DFT-PBE run on Y2BiO2 (I4/mmm) finished: cell volume per atom = 20.5 Å³/atom
r2SCAN+D3(BJ) run on SnO2 (P63mc), two-dimensional crystal, 5-layer (remark: doubtful) finished: direction-averaged hole mass mh (harmonic mean) = 6.975 m_0
DFT-PBE run on Ti2CuAl3 (Cm), Zn substituting for Al (next to 4 Al, 2 Cu and 6 Ti), 8.33% Zn finished: lattice constant a = 9.060 angstrom, lattice parameter b = 3.851 angstrom, length of lattice vector c = 5.628 angstrom, ⟨dNN⟩ (dopant site, 12-fold coordination) = 2.793 angstrom, relative variation of the volume per atom = -0.233 %
DFT (LDA) run on 1T-TiS2 (P-3m1), neutral N interstitial, under +1% of biaxial strain in the (0001) plane, 27-atom cell, Ti-rich (remark: doubtful: it includes the strain energy of another functional's geometry) finished: defect formation energy = 0.76 eV
RPBE run on ZrSSe(110) surface (Imma), 5.3 Å thick (remark: doubtful: it includes the strain energy of another functional's geometry) finished: γ_surf = 0.33 J/m²
DFT-PBEsol run on NbPSe (C2/m) finished: computed VBM–CBM gap = 0.00 eV
hybrid DFT (HSE06) run on rhombohedral BaTiO3 finished: computed VBM–CBM gap = 3.73 eV [experiment: BaTiO3 (P4mm): band gap = 3.1 eV (single crystal)]
DFT-PBE run on rock salt SnSe (remark: doubtful: it includes the strain energy of another functional's geometry) finished: formation energy per atom = -0.42 eV atom⁻¹ [experiment: SnSe (Pnma): formation enthalpy = -94.1 kJ/mol, or -0.488 eV/atom (298 K)]
PBEsol0 run on Sc3In4GaBAl3N12 (P3), neutral In vacancy (site 3 of 4), 24-atom cell (remark: doubtful) finished: computed largest gap near EF = 1.846 eV
rev-vdW-DF2 run on SnGeBi4Te8 (C2/m), two-dimensional crystal, 2-layer finished: mean nearest-neighbour distance = 3.060 angstrom, thickness between the outermost atoms = 25.12 angstrom, average spacing between neighboring layers = 13.94 angstrom
PET-MAD-S 1.6 (machine-learned potential) run on AlInN2 (P4/mmm) finished: cell volume per atom = 10.6 Å³/atom
PBE+D3(BJ) run on RuBr3 (P63/mcm), Cl_Br, 1/18 substitution finished: substitution energy = -0.16 eV
PW91 run on ZrSnSe4, neutral Vac_Se (next to 2 Sn and 1 Zr) in a sheet, supercell size: 36 atoms, reference: pure elements (remark: doubtful: it includes the strain energy of another functional's geometry) finished: defect formation energy = 0.63 eV
DFT-PBEsol run on CO2(0001) surface (P3121), 7.7 Å thick finished: mean nearest-neighbour distance = 1.332 angstrom, distance between the top and bottom atomic planes of the slab = 7.593 angstrom, minimum distance between any two atoms = 1.184 angstrom
PET-OMat-S (machine-learned potential) run on MnFe2Ni3(001) surface (P2/m), 18.2 Å thick finished: γ_surf = 2.12 J/m²
PBE+D3(BJ) run on ordered GaTe0.5Se0.5 (R3m), two-dimensional crystal, thickness 1 layer (remark: doubtful) finished: IP = 5.44 eV
MACE-MPA-0 (machine-learned potential) run on ordered Al0.5In1.5S3 (R3) finished: B0 = 78 GPa
r2SCAN+D3(BJ) run on W2Mo2SSe7 (Pm), neutral Vac_Se (site 4 of 7), calculated in a cell of 24 atoms finished: mean outward relaxation of the nearest neighbours around the defect = -0.066 angstrom, maximum displacement of a host atom from its unrelaxed position = 0.081 angstrom
DFT-PBEsol run on silver subfluoride (Ag2F), (11-20) surface plane, 4.4 Å thick finished: density of states N(E) averaged over approximately EF ± 0.2 eV = 0.251 states/eV per atom
DFT-PBE run on SnCd2F6(100) surface (I4/mmm), 5.9 Å thick finished: computed Eg (direct) = 2.235 eV
PW91 run on ScIn2Al2GaN6 (Cm) (remark: doubtful: it includes the strain energy of another functional's geometry) finished: formation energy per atom = -0.92 eV atom⁻¹
PET-MAD-S 1.6 (machine-learned potential) run on InAl2N2P (P3m1) finished: B0 = 124 GPa
PET-OMat-S (machine-learned potential) run on Mg6GaSb (Pmm2), Bi_Sb, 1/4 substitution finished: substitution energy = 0.17 eV
DFT-PBEsol run on K2PdBr3Cl (Amm2) finished: average nearest-neighbor distance for bromine atoms = 2.427 angstrom
DFT-PBEsol run on AlIn3Sb3As (R3m) finished: ρ_calc = 5.342 g/cm³, mean nearest-neighbour distance = 2.640 angstrom, lattice constant a = 8.948 angstrom, length of lattice vector c = 10.91 angstrom, average nearest-neighbor distance around In (CN = 4) = 2.771 angstrom, average nearest-neighbor distance around Al (CN = 4) = 2.641 angstrom
PBE+D3(BJ)+U run on Mg2ZnO3(010) surface (Immm), 8.6 Å thick (remark: doubtful: it includes the strain energy of another functional's geometry) finished: γ_surf = 1.31 J/m²
DFT-PBE run on c-ZrO2 finished: cell volume per atom = 11.2 Å³/atom [experiment: volume = 11.34 Å³/atom (diffraction)]
DFT-PBEsol run on Be3HgS2Se2(11-20) surface (R3m), 9.1 Å thick finished: computed VBM–CBM gap = 1.37 eV
DFT-PBEsol run on InGa2AsSb2 (I-4m2), Cd_In, 1/5 substitution (remark: doubtful) finished: total spin magnetic moment of the cell = 0.159 μB, max. atomic spin moment ms = 0.008 μB
DFT (r2SCAN) run on In5P2AsSb2 (Cm), neutral Vac_P (site 2 of 2), supercell size: 30 atoms, reference: pure elements (remark: doubtful) finished: defect formation energy = 2.65 eV
DFT (LDA) run on ZrCl4 (P2/c) (remark: doubtful: it includes the strain energy of another functional's geometry) finished: formation energy per atom = -2.00 eV atom⁻¹ [experiment: formation enthalpy = -980.5 kJ/mol (single crystal, 298 K)]
RPBE run on CoPd2Ni (Pmm2) finished: magnetic moment = 0.80 Bohr magnetons per atom